Calculated properties

Pt10Cd2AsP in I4/mmm | DFT (PBE) (remark: doubtful) | electronic density of states near the Fermi level (within about 0.4 eV): 0.419 states/eV per atom
In3GaP4 in Cm | DFT (PBEsol) | theoretical electronic band gap: 0.59 eV; vs experiment: In0.75Ga0.25P (P63mc): band gap 1.6 eV (nanostructure, 10 K, photoluminescence assigned to band-to-band emission)